Calculated properties

r2SCAN-L predicts that cubic ZrNiCuZn (No. 216) has a computed band gap of 0.0 eV.
DD-PBE0 predicts that chalcopyrite AgAlS2 has a computed band gap of 3.4 eV. Experiment gives it a band gap of 3.13 eV (single crystal, room-temperature gap).
LDA+SOC predicts that Rh3Ir (Pm-3m) (+1.5% uniaxial strain along [001]) has a computed band gap of 0.0 eV.
DFT-HSE06 gives trigonal HfVInC (No. 164) (at the lattice parameters of TiVInC) a computed band gap of 0.0 eV.
DFT (LDA) gives cubic Sr6ZrSe8 (No. 225) a computed band gap of 1.8 eV.
HSE06+D3(BJ) predicts that monoclinic Ti2TeSe5 (No. 6) has a computed band gap of 0.0 eV.
DFT-HSE06 predicts that AuGaS2 (R-3m) has a computed band gap of 1.6 eV.
DFT-HSE06 predicts that KNaTl2I4 (P2/m) (-1.5% uniaxial strain along [100]) has a computed band gap of 3.6 eV.
DFT (LDA) predicts that tetragonal Mg5CdZn4Sn2 (No. 139) ((001) in-plane biaxial strain of +2.4%, no out-of-plane cell relaxation) has a computed band gap of 0.0 eV.
DFT-HSE06 predicts that trigonal YAgS2 (No. 156) has a computed band gap of 3.2 eV.
DFT (LDA) gives monoclinic Pb3Sn3Se2Te4 (No. 12) a computed band gap of 0.2 eV.
r2SCAN0 predicts that trigonal B3PAsSb (No. 156) ((0001) in-plane biaxial strain of -2.25%, no out-of-plane cell relaxation) has a computed band gap of 1.6 eV.
HSE06+D3 predicts that monoclinic As4Se3SBr4 (No. 8) has a computed band gap of 1.8 eV.
PBEsol+D3(BJ) predicts that rhombohedral NaAsF6 (No. 148) has a computed band gap of 5.3 eV.
DFT-HSE06 predicts that cubic ScAuZn2 (No. 225) has a computed band gap of 0.0 eV.
GW (G0W0@r2SCAN) predicts that Cs3Bi2Br9 (P-3m1) (+3% biaxial strain in the (0001) plane, other dimensions held) has a computed band gap of 4.3 eV. When Cs3Bi2Br9 (P-3m1) is measured, the band gap is 2.56 eV (undoped).
DFT-r2SCAN predicts that Ga2B2As3Sb (R3m) has a computed band gap of 0.3 eV.
TPSS gives TaV2SiC4 (P3m1) (at 4.5 GPa) a computed band gap of 0.0 eV.
DFT-HSE06 predicts that orthorhombic AgCuGa2 (No. 25) has a computed band gap of 0.0 eV.
DFT-HSE06 predicts that tetragonal RbKSe (No. 131) has a computed band gap of 2.7 eV.
DFT-HSE06 predicts that Pd7In (I4/mmm) (+1% uniaxial strain along [100]) has a computed band gap of 0.0 eV.
AM05 gives tetragonal Sr2AlO3H (No. 107) a computed band gap of 3.7 eV.
r2SCAN0 predicts that trigonal Ga3As2Sb (No. 157) has a computed band gap of 1.3 eV.
LDA (VWN) gives tetragonal PbTiO3 (P4mm) (+2.25% shear strain between [001] and [100]) a computed band gap of 1.8 eV.
SCAN predicts that rhombohedral MgZnO2 (No. 166) has a computed band gap of 3.3 eV. Measurements on Mg0.5Zn0.5O (alloy) find a band gap of 4.5 eV (film, metastable solid solution).
DSH predicts that cubic Rb2LiYI6 (No. 225) has a computed band gap of 5.3 eV.
GW (G0W0@HSE06) gives orthorhombic Cs3AuBr2 (No. 71) a computed band gap of 5.6 eV.
DFT-HSE06 predicts that ZnPbHgSnS4 (Pmm2) has a computed band gap of 0.3 eV.
MN15-L predicts that tetragonal TaRhAuMn (No. 119) has a computed band gap of 0.0 eV.
BEEF-vdW predicts that orthorhombic SrMg3O4 (No. 65) has a computed band gap of 3.2 eV.
HSE06+SOC predicts that trigonal ZrVI6 (No. 162) (remark: not the ground state) has a computed band gap of 1.6 eV.
r2SCANh gives cubic K2LiAlF6 (No. 225) a computed band gap of 10.0 eV.